Relaxed structures from a DFT study of interstitial Cu in In2O3 (Ia-3)

They can include metastable forms and reference structures, such as a clean host or a free molecule. Learned potentials proposed many of the starting structures, and made any amorphous part.

A periodic cell (CuIn32O48, charge +3, net moment 2 μB), relaxed in DD-RSH-CAM with forces of up to 0.17 eV/Å left:
81
Lattice="0 0 -10.1568 0 10.1568 0 10.1568 0 0" pbc="T T T"
In 5.113 0.002 -10.132
In 7.607 2.184 -10.113
In 5.12 5.097 -10.107
In 7.623 7.308 -10.116
In 2.576 7.993 -10.139
In 0.028 10.13 -10.093
O 3.693 1.349 -9.182
O 6.522 3.741 -9.181
O 1.437 6.424 -9.244
O 8.755 8.823 -9.161
O 9.223 1.439 -8.793
O 1.026 3.693 -8.799
O 6.073 6.51 -8.786
O 4.137 8.744 -8.794
O 6.456 0.976 -8.725
O 3.754 4.107 -8.747
O 8.836 6.057 -8.744
O 1.379 9.181 -8.724
In 5.107 2.533 -7.985
In 0.013 7.655 -8.008
In 2.256 5.144 -7.681
In 7.982 0 -7.607
In 7.258 5.096 -7.642
In 2.93 10.127 -7.627
In 0.033 2.539 -7.253
In 5.106 7.627 -7.256
O 1.399 0.983 -6.466
O 4.19 1.36 -6.461
O 8.786 4.1 -6.536
O 3.75 6.042 -6.477
O 1.031 6.553 -6.51
O 6.453 9.183 -6.484
O 6.034 3.67 -6.435
O 9.215 8.727 -6.408
O 8.781 1.347 -6.047
O 6.536 6.425 -6.032
O 3.682 8.797 -6.03
O 1.339 3.751 -5.807
In 9.964 5.349 -5.378
In 2.712 2.101 -5.181
In 7.545 2.817 -5.172
In 0.021 0.001 -5.1
In 5.125 5.095 -5.081
In 2.583 7.265 -5.074
In 7.622 8.001 -5.076
In 5.11 10.111 -5.065
O 6.477 1.343 -4.102
O 3.723 3.717 -4.101
O 8.758 6.433 -4.077
O 1.422 8.822 -4.073
O 9.213 3.517 -3.812
Cu 1.287 3.846 -3.778
O 1.378 5.862 -3.768
O 3.723 0.947 -3.673
O 1.001 1.777 -3.714
O 6.574 4.101 -3.669
O 4.152 6.516 -3.706
O 6.095 8.743 -3.713
O 8.849 9.226 -3.657
In 5.113 2.522 -2.863
In 0.002 7.665 -2.855
In 2.249 0 -2.496
In 7.276 0.001 -2.525
In 7.919 5.169 -2.461
In 3.092 5.187 -2.436
In 5.123 7.673 -2.162
In 10.085 2.387 -1.968
O 1.372 4.052 -1.679
O 6.426 6.088 -1.375
O 3.766 9.2 -1.393
O 8.788 0.907 -1.326
O 6.073 1.422 -1.34
O 4.154 3.687 -1.329
O 9.209 6.504 -1.349
O 1.004 8.759 -1.339
O 8.764 3.743 -1.005
O 6.524 8.828 -0.952
O 1.446 1.321 -0.926
O 3.73 6.471 -0.913
In 2.602 2.869 -0.005
In 0.011 5.1 0

A periodic cell (CuIn32O48, charge +3, atomic moments summing to 1.9 μB), relaxed in r2SCAN with forces of up to 0.30 eV/Å left:
81
Lattice="0 0 -10.1568 0 10.1568 0 10.1568 0 0" pbc="T T T"
In 2.6 2.851 -10.152
In 0.007 5.069 -10.153
In 7.621 2.181 -10.11
In 5.144 5.086 -10.12
In 7.652 7.282 -10.145
In 2.576 7.998 -10.139
In 0.033 10.139 -10.11
In 5.127 10.148 -10.134
O 3.69 1.332 -9.184
O 6.534 3.739 -9.17
O 1.453 6.402 -9.247
O 8.752 8.82 -9.177
O 9.227 1.433 -8.798
O 1.027 3.665 -8.806
O 6.083 6.524 -8.811
O 4.15 8.729 -8.807
O 6.453 0.968 -8.708
O 3.764 4.102 -8.735
O 8.852 6.033 -8.714
O 1.377 9.182 -8.717
In 5.118 2.535 -7.97
In 0.019 7.64 -8.01
In 2.253 5.119 -7.656
In 7.249 5.1 -7.635
In 2.934 10.131 -7.637
In 7.994 10.154 -7.609
In 0.018 2.528 -7.264
In 5.121 7.63 -7.271
O 8.771 4.077 -6.551
O 1.387 0.977 -6.513
O 3.762 6.041 -6.486
O 1.031 6.543 -6.482
O 6.455 9.196 -6.502
O 4.198 1.385 -6.445
O 6.019 3.664 -6.391
O 9.235 8.717 -6.407
O 8.777 1.346 -6.023
O 6.539 6.424 -6.028
O 3.691 8.828 -6.038
O 1.348 3.762 -5.855
In 9.9 5.358 -5.355
In 2.668 2.069 -5.179
In 7.6 2.854 -5.112
In 5.104 5.104 -5.066
In 2.596 7.293 -5.096
In 7.621 8.017 -5.078
In 0.031 10.147 -5.083
In 5.137 10.141 -5.07
O 6.524 1.351 -4.086
O 3.427 3.775 -4.056
O 8.7 6.472 -4.073
O 1.453 8.788 -4.082
O 9.395 3.747 -3.76
Cu 1.275 3.898 -3.818
O 3.772 0.983 -3.658
O 1.008 1.504 -3.732
O 6.452 4.083 -3.654
O 1.348 5.97 -3.702
O 4.149 6.524 -3.715
O 6.081 8.742 -3.727
O 8.859 9.224 -3.64
In 5.094 2.524 -2.837
In 0.004 7.649 -2.841
In 2.244 0.012 -2.512
In 7.985 5.087 -2.515
In 7.283 10.152 -2.523
In 3.047 5.238 -2.395
In 5.15 7.658 -2.169
In 10.055 2.394 -2.092
O 1.343 4.069 -1.72
O 6.452 6.041 -1.424
O 3.776 9.209 -1.421
O 8.795 0.9 -1.35
O 6.068 1.432 -1.319
O 4.136 3.684 -1.323
O 9.229 6.486 -1.334
O 1.007 8.757 -1.333
O 8.759 3.712 -0.973
O 6.547 8.82 -0.952
O 1.433 1.359 -0.943
O 3.754 6.485 -0.883

A periodic cell (CuIn32O48, charge +2, net moment 1 μB), relaxed in DD-RSH-CAM:
81
Lattice="0 0 -10.1568 0 10.1568 0 10.1568 0 0" pbc="T T T"
In 2.551 7.958 -10.155
In 5.095 10.122 -10.155
In 7.607 2.151 -10.136
In 5.123 5.05 -10.141
In 0.009 10.11 -10.138
O 3.673 1.317 -9.2
O 6.502 3.698 -9.179
O 1.426 6.389 -9.224
O 8.744 8.781 -9.194
O 9.195 1.387 -8.804
O 0.99 3.642 -8.804
O 3.736 4.077 -8.758
O 6.056 6.475 -8.813
O 4.119 8.709 -8.813
O 1.358 9.149 -8.752
O 6.436 0.943 -8.741
O 8.816 6.013 -8.749
In 5.084 2.504 -7.991
In 10.154 7.612 -8.02
In 2.91 10.092 -7.654
In 2.209 5.06 -7.648
In 7.223 5.066 -7.647
In 7.972 10.125 -7.625
In 0.004 2.5 -7.273
In 5.082 7.588 -7.275
O 1.368 0.916 -6.518
O 4.164 1.331 -6.469
O 8.733 4.072 -6.531
O 3.713 6.006 -6.475
O 0.98 6.502 -6.49
O 6.434 9.159 -6.506
O 5.994 3.637 -6.415
O 9.194 8.71 -6.432
O 8.762 1.334 -6.044
O 1.339 3.694 -5.96
O 6.489 6.399 -6.049
O 3.674 8.766 -6.048
In 9.894 5.317 -5.341
In 2.638 1.991 -5.193
In 7.583 2.835 -5.121
In 5.068 5.062 -5.082
In 2.552 7.243 -5.073
In 7.596 7.983 -5.093
In 0.002 10.122 -5.081
In 5.113 10.1 -5.085
O 6.501 1.323 -4.105
O 3.365 3.715 -4.065
O 8.684 6.448 -4.101
O 1.423 8.78 -4.101
Cu 1.295 3.846 -3.922
O 9.439 3.735 -3.759
O 3.764 0.94 -3.68
O 1.002 1.447 -3.727
O 6.441 4.048 -3.683
O 1.347 5.978 -3.706
O 4.138 6.457 -3.706
O 6.064 8.722 -3.73
O 8.823 9.175 -3.664
In 5.08 2.487 -2.86
In 0.004 7.61 -2.875
In 7.987 5.052 -2.535
In 2.213 10.129 -2.532
In 7.273 10.123 -2.537
In 2.998 5.187 -2.4
In 5.126 7.617 -2.179
In 10.09 2.403 -2.088
O 1.371 4.06 -1.528
O 8.791 0.901 -1.378
O 4.143 3.66 -1.355
O 6.453 6.014 -1.422
O 9.207 6.449 -1.366
O 0.986 8.719 -1.351
O 3.746 9.167 -1.423
O 6.058 1.382 -1.345
O 1.415 1.314 -0.955
O 8.744 3.679 -0.994
O 6.513 8.78 -0.972
O 3.734 6.449 -0.909
In 2.562 2.849 -0.01
In 0.008 5.048 -0.013
In 7.632 7.242 -0.006
